Calculated properties

η-TiNi3 / LAK / formation energy per atom: -0.34 eV/atom [measured: formation enthalpy = -138.8 kJ/mol (298 K)]
β-triniobium octabromide / PBE+D3 / formation energy per atom: -0.92 eV/atom
TiP-type molybdenum monocarbide / OFR2 / formation energy per atom: -0.01 eV/atom [measured: MoC (phase not stated): formation enthalpy = -28.5 kJ/mol (298.15 K)]
tetragonal lanthanum oxybromide in P4/nmm / HSEsol / formation energy per atom: -3.23 eV/atom
A15 trichromium silicide / PET-OMATPES (a learned potential that was trained on r2SCAN), at its own relaxed structure and not DFT's / formation energy per atom: -0.34 eV/atom [measured: formation enthalpy = -30 kcal/mol (298 K)]
tetragonal YAu2 in I4/mmm / B3LYP / formation energy per atom: -1.00 eV/atom [measured: formation enthalpy = -253.8 kJ/mol (high-temperature direct synthesis calorimetry)]
hexagonal yttrium disilicide in P6/mmm / PBE / formation energy per atom: -0.54 eV/atom
spinel cadmium chromium selenide / RPBE / formation energy per atom: -0.55 eV/atom
LaB6 in Pm-3m / HSE06 / formation energy per atom: -0.60 eV/atom [measured: formation enthalpy = -400.4 kJ/mol, or -0.5928 eV/atom (298 K, solution calorimetry in Pt)]
rhombohedral YFe3 in R-3m, on the r2SCAN structure / RPA / formation energy per atom: -0.08 eV/atom
orthorhombic Sr2SnS3F2 in Pnma / vdW-DF2 / formation energy per atom: -2.40 eV/atom
monoclinic Ba(IO3)2·H2O in C2/c / vdW-DF3-opt2 / formation energy per atom: -1.18 eV/atom [measured: formation enthalpy = -1337 kJ/mol for Ba(IO3)2(H2O) (monoclinic, 298 K)]
perovskite KCuF3 in I4/mcm / MS2 / formation energy per atom: -2.14 eV/atom
γ-TiAl in P4/mmm / HSEsol / formation energy per atom: -0.48 eV/atom [measured: formation enthalpy = -72.7 kJ/mol]
hexagonal Mn5Si3 in P63/mcm / LDA / formation energy per atom: -0.36 eV/atom [measured: formation enthalpy = -48 kcal/mol (D88, 298 K)]
perovskite YTiO3 in Pnma / r²SCAN / formation energy per atom: -3.53 eV/atom
BaZnP2O7 in P-1 / HSE06+D3 / formation energy per atom: -2.59 eV/atom
tetragonal sodium thioantimonate in P-421c / LDA / formation energy per atom: -0.79 eV/atom
ZnTa2O6 in P42/mnm / HSE06 / formation energy per atom: -2.64 eV/atom
Pb2(VO)3(SeO3)5 in Pnma / B3LYP / formation energy per atom: -1.50 eV/atom
9R-BaRuO3 in R-3m / revPBE+D3 / formation energy per atom: -1.76 eV/atom
osbornite (titanium nitride) / PBE / formation energy per atom: -1.71 eV/atom [measured: formation enthalpy = -1.73 eV/atom]
CoGa2O4 in Imma / r2SCAN+U / formation energy per atom: -1.93 eV/atom
calcite (calcium carbonate) / r2SCAN+D4 / formation energy per atom: -2.46 eV/atom [measured: formation enthalpy = -2.502 eV/atom (trigonal)]